CoCu₂Ba₂O₂S₂ (I4/mmm, no. 139); EV93; average DOS within approximately ±0.2 eV of the Fermi level 0.328 states/eV per atom; spin polarization around the Fermi energy -58.70 %; maximum site-projected spin moment 1.936 μ_B; vs measured: ordered moment = 4.5 μB (for Co, 5 K, powder neutron diffraction)